First-principles data

Formula & Space group & Case & Functional & Remark & Result & measured \\
\hline
bismuth nickel oxide (010) surface & P-1 & - & r²SCAN+U & may be polar & surface energy per unit area 0.86 J/m² & - \\
Y$_{5}$GaSn$_{2}$ & I4/mcm & - & r²SCAN, for the best-conducting or the mean polarisation & above a zero of ε1 at 0.80 eV that is too damped to count & E$_{pl}$ of the lowest plasmon mode (best-conducting or average polarization) 13.59 eV & - \\
aurous cyanide & P6mm & - & rev-vdW-DF2 & - & ΔE$_{f}$ 0.38 eV atom⁻¹ & - \\
Sc$_{4}$AsSe$_{2}$ & Cmcm & - & DFT (r2SCAN) & - & cell volume per atom 21.0 Å^3/atom & - \\
Pr5Co2B6 & R-3m & - & DFT (r2SCAN) & - & ΔE$_{f}$ -0.40 eV atom⁻¹ & - \\
Sc$_{2}$InC MAX phase (10-12) surface & - & - & r²SCAN+rVV10 & - & surface energy per unit area 1.52 J/m² & - \\
Zn$_{4}$Se$_{3}$S & R3m & - & DFT (r2SCAN) & - & bulk modulus K 68 GPa & - \\
ScHfSn & P63/mmc & - & DFT (r2SCAN) & - & imaginary part of the interband dielectric function averaged over 800–2500 nm 22.9; average C$_{abs}$/V of a small sphere in water (λ = 700–1350 nm) 6.2 μm² per μm³; average C$_{abs}$/V of a small sphere in water (λ = 400–700 nm) 14.6 μm² per μm³ & - \\
Hf2AuAl3 & R-3m & (01-15) surface & DFT (r2SCAN) & - & surface energy per unit area 1.91 J/m² & - \\
TaMn$_{2}$ & P6$_{3}$/mmc & - & DFT (r2SCAN) & - & bulk modulus K 119 GPa & - \\
Rb2HgAsBr6 & Fm-3m & - & DFT (r2SCAN) & - & crystal density 4.51 g/cm3; energy above the lowest-energy combination of other phases 71 meV atom⁻¹; cohesive energy 2.34 eV atom⁻¹; total density of states (TDOS) at E$_{F}$ 0.19 per eV per atom & - \\
YNi$_{4}$Zn$_{8}$ & I4/mmm & - & DFT (r2SCAN) & - & bulk modulus K 126 GPa & - \\
Cu3TaTe3S & R3m & - & r²SCAN, on the structure from HSEsol & - & electronic contribution to the dielectric constant (r2SCAN) 7.89 & - \\
scheelite hafnium germanate & - & - & DFT (r2SCAN) & - & clamped-ion dielectric permittivity ε(∞) 4.34; lowest optical phonon frequency 144 cm⁻¹; highest zone-centre phonon wavenumber with the longitudinal-optical (LO) correction 830 cm⁻¹ & - \\
MnFeGa & P4/nmm & - & DFT (r2SCAN) & - & cell volume per atom 13.3 Å^3/atom & - \\
Pd$_{4}$GaSn & Pmn2$_{1}$ & - & DFT (r2SCAN) & - & bulk modulus K 152 GPa & - \\
Ca$_{2}$InSbO$_{6}$ & P2$_{1}$/c & - & Boltzmann equation in r²SCAN & - & relative coherence contribution to the lattice thermal conductivity at room temperature (BTE, r2SCAN) 11.06 %; κ$_{L}$ anisotropy (max/min) at room temperature from the r²SCAN phonon BTE 1.09; 300 K lattice thermal conductivity (LTC) in the lowest-κ direction from r2SCAN Boltzmann transport calculations 4.84 W m-1 K-1; mean phonon Γ/ω (r2SCAN, 300 K) 2.3 %; directionally averaged lattice thermal conductivity κ$_{L}$ at room temperature from the r2SCAN phonon BTE 5.01 W m-1 K-1 & - \\
YSc3S6 & P21/m & - & r²SCAN+rVV10 & - & ΔE$_{f}$ -2.26 eV atom⁻¹ & - \\
Zn$_{3}$BeSe$_{4}$ & P-43m & temperature: 300, grain: 1 & DFT (r2SCAN) & - & LTC in the direction of easiest heat flow at room temperature from the phonon Boltzmann equation at the r2SCAN level 15.97 W m-1 K-1; κ$_{L}$ (avg., isotopically pure, 300 K, r2SCAN-BTE) 17.24 W m-1 K-1; r2SCAN BTE 4ph share of heat-carrying phonon scattering at room temperature 13.2 %; phonon mean free path at 50% cumulative lattice thermal conductivity at room temperature (BTE, r2SCAN) 125.2 nm; r2SCAN phonon thermal conductivity in the a direction at room temperature from Boltzmann transport theory 15.97 W m-1 K-1; κ$_{L}$ along b at room temperature (r2SCAN, phonon BTE) 15.97 W m-1 K-1 & - \\
inverse Heusler Fe$_{2}$CoSi & - & gap: HSE06, wavelength: 193, period: 100, width: 30, height: 150 & an index that was given by hand & with an index that was given by hand & wire-grid polarizer extinction ratio at 193 nm 21.8 dB; TM transmittance of the wire-grid polarizer at 193 nm 29 %; 193 nm refractive index (RI) of the film 1.76; k (film, λ = 193 nm) 1.14 & - \\
CsYHgSe$_{3}$ & Cmcm & - & r²SCAN+rVV10 & - & cell volume per atom 30.9 Å^3/atom & volume 30.65 Å³/atom (153 K, diffraction) \\
BaYAgSe3 & Cmcm & - & r²SCANh & - & ΔE$_{f}$ -1.86 eV atom⁻¹ & - \\
Ba$_{5}$Bi$_{2}$O$_{2}$ & P4/mmm & - & hybrid DFT (HSE06) & - & calculated minimum direct band gap 0.71 eV & - \\
Ag3Hg2In3Te8 & P-4 & temperature: 300, mass of: Hg, mass: 65.4 & Boltzmann equation in r²SCAN+rVV10, with Hg's mass set to 65.4 & - & r2SCAN Boltzmann-transport lattice thermal conductivity κ$_{lat}$ at room temperature, averaged over x, y and z, with the mass of one element artificially changed 1.03 W m-1 K-1; r2SCAN Boltzmann-transport lattice thermal conductivity κ$_{l}$ along the best-conducting direction at room temperature after mass substitution on one element 1.04 W m-1 K-1; κ$_{lat}$ along the lowest-conductivity axis (T = 300 K, BTE, r²SCAN, mass of one atomic species changed) 1.02 W m-1 K-1; r2SCAN-BTE phonon thermal conductivity anisotropy factor (highest/lowest direction) at room temperature after changing the atomic mass of one element 1.02; direction-averaged κ$_{L}$ at room temperature without isotope scattering (r2SCAN phonon BTE, modified atomic mass for one element) 1.03 W m-1 K-1; mean phonon Γ/ω at room temperature (r2SCAN BTE, atomic mass of one species altered) 5.62 % & - \\
strontium gallate (110) surface & Pnma & - & DFT (r2SCAN) & - & surface energy per unit area 1.10 J/m² & - \\
Sc3Fe7B2 & R-3m & - & r²SCAN, for the best-conducting or the mean polarisation & - & E$_{pl}$ of the lowest plasmon mode (best-conducting or average polarization) 9.56 eV & - \\
RbMoSbO$_{6}$ & Ima2 & - & DFT (r2SCAN) & - & rigidity modulus 57 GPa; Young modulus 141 GPa & - \\
CuMn3Br8 & C2/m & - & r²SCAN+U+rVV10 & - & crystal density 4.59 g/cm3; energy above the lowest-energy combination of other phases 23 meV atom⁻¹ & - \\
Sc$_{2}$Ni$_{2}$Zn & Immm & - & DFT (r2SCAN) & - & rigidity modulus 45 GPa; Young modulus 119 GPa & - \\
K$_{3}$Sc(BO$_{3}$)$_{2}$ & P-3m1 & - & r²SCAN0 & - & ΔE$_{f}$ -2.70 eV atom⁻¹ & - \\
Pd$_{13}$Ge$_{2}$ & P-1 & - & DFT (r2SCAN) & - & hyperbolic window width ΔE 0.00 eV; chroma C* 5; L* value 83; a* value 1; b* 5; plasma energy (minimum over polarisation directions) 3.54 eV & - \\
HgBe$_{2}$Te$_{3}$ & Cc & temperature: 300, mass of: Hg, mass: 112.4 & Boltzmann equation in r²SCAN, with Hg's mass set to 112.4 & - & r2SCAN Boltzmann-transport lattice thermal conductivity κ$_{lat}$ at room temperature, averaged over x, y and z, with the mass of one element artificially changed 4.15 W m-1 K-1; r2SCAN Boltzmann-transport lattice thermal conductivity κ$_{l}$ along the best-conducting direction at room temperature after mass substitution on one element 4.36 W m-1 K-1; κ$_{lat}$ along the lowest-conductivity axis (T = 300 K, BTE, r²SCAN, mass of one atomic species changed) 3.97 W m-1 K-1; r2SCAN-BTE phonon thermal conductivity anisotropy factor (highest/lowest direction) at room temperature after changing the atomic mass of one element 1.10; direction-averaged κ$_{L}$ at room temperature without isotope scattering (r2SCAN phonon BTE, modified atomic mass for one element) 4.21 W m-1 K-1; mean phonon Γ/ω at room temperature (r2SCAN BTE, atomic mass of one species altered) 1.20 % & - \\